r²SCAN+rVV10 run on MgB4 in Pnma finished: G-modulus = 119 GPa, Young's modulus E = 289 GPa
r²SCAN+U run on Y3MoO6 in R-3, (0001) surface (remark: may be polar) finished: E_surf = 1.45 J/m2
r2SCAN run on orthorhombic TiCoPt(131) surface in #63 finished: work function Φ = 4.56 eV
r2SCAN run on Cr in Im-3m, no spin finished: D_calc = 7.63 g/cm^3, energy of cohesion = 3.23 eV per atom, electronic DOS g(EF) = 0.585 per eV per atom; vs lab value: Cr (bcc, Im-3m): density = 7.2 g/cm³, cohesive energy = 95 kcal/mol (heat of sublimation)
r2SCAN run on LiCaMgSiN3 in C2/m, species: N2 finished: ΔE for N2 release = 4.49 eV per molecule, weight fraction released as N2 in the first step = 9.9 %
HSE06 run on trigonal BaCd2Cl6 in #162 finished: calculated band gap = 5.35 eV
r2SCAN run on B2 TiCo in Pm-3m, (211) surface finished: E_surf = 2.64 J/m2
r2SCAN run on tetragonal Ti2Si(201) surface in #140 finished: E_surf = 2.49 J/m2
r2SCAN run on Ca2NiGe2 in C2/m finished: atomic volume = 20.7 Å³ per atom
derived from the RPA on the spins' coupling (on r²SCAN+U's orbitals) run on orthorhombic Al2VO5 in #63 (remark: too small to rank the orders) finished: RPA energy of the ferromagnetic state relative to the most stable antiparallel order = -0.1 meV per magnetic atom
r2SCAN run on Ca2GaN in Cmcm finished: D_calc = 3.35 g/cm^3, decomposition energy (negative if stable) = 56 meV/atom, energy of cohesion = 3.72 eV per atom, electronic DOS g(EF) = 0.31 per eV per atom
r2SCAN run on GdBO3 in C2/c finished: calculated band gap = 4.89 eV
HSE06 run on Na3PS4 in I-43m finished: calculated band gap = 3.33 eV; vs lab value: Na3PS4 (P-421c): band gap = 4.05 eV (powder, UV-vis diffuse reflectance)
r2SCAN run on trigonal LaIr2O6(10-11) surface in #162 finished: E_surf = 1.13 J/m2
r²SCAN+rVV10 run on anticotunnite Na2S finished: atomic volume = 20.8 Å³ per atom; vs lab value: Na2S (Fm-3m): volume = 23.39 Å³/atom (diffraction)
r²SCAN+rVV10 run on CsLiBr2 in P4/nmm finished: atomic volume = 32.3 Å³ per atom
r2SCAN run on rhombohedral Mn5Ni8Sn3 in #166 finished: G-modulus = 40 GPa, Young's modulus E = 109 GPa
r2SCAN run on tetragonal Fe5Ga2Si(112) surface in #139 finished: E_surf = 1.69 J/m2
r2SCAN run on B2 RuGa finished: formation energy = -0.33 eV per atom; vs lab value: formation enthalpy = -70.8 kJ/mol (give or take 0.024, by direct synthesis calorimetry)
r²SCAN+rVV10 run on trigonal SnSb2Te3 in #164 finished: atomic volume = 31.9 Å³ per atom
r2SCAN run on triclinic Fe7Al12(101) surface in #2 finished: E_surf = 1.79 J/m2
r2SCAN run on cubic MgRh2Si in #225 finished: G-modulus = 92 GPa, Young's modulus E = 238 GPa
r2SCAN run on orthorhombic HfMnSi in #62 finished: net magnetization = 0.00 Bohr magnetons per atom
HSE06 run on Cs2CoPd2S4 in Fmmm finished: calculated Eg (direct) = 2.19 eV, D_calc = 4.57 g/cm^3, decomposition energy (negative if stable) = 60 meV/atom
HSE06 run on tetragonal Hg3BeS4 in #121 finished: calculated band gap = 1.41 eV
r2SCAN run on tetragonal CeCo4B4 in #137 finished: bulk modulus B = 231 GPa
r2SCAN run on rhombohedral Mg3Rh3Ge(01-12) surface in #166 finished: work function Φ = 4.00 eV
r2SCAN run on orthorhombic NbFeSi in #62, nonmagnetic calculation finished: formation energy = -0.48 eV per atom
r2SCAN run on monoclinic Fe13Ge2(100) surface in #12 finished: E_surf = 2.26 J/m2
r²SCAN+U run on orthorhombic MnPO4 in #62 finished: largest atomic magnetic moment = 3.30 μB, magnetization = 0.00 T, energy advantage of parallel spin alignment over the best alternative arrangement = -10 meV per magnetic atom
HSE06 run on pyrochlore Sm2Zr2O7 finished: atomic volume = 13.5 Å³ per atom
r2SCAN run on monoclinic Hf2Ti2C3(001) surface in #12 finished: E_surf = 2.27 J/m2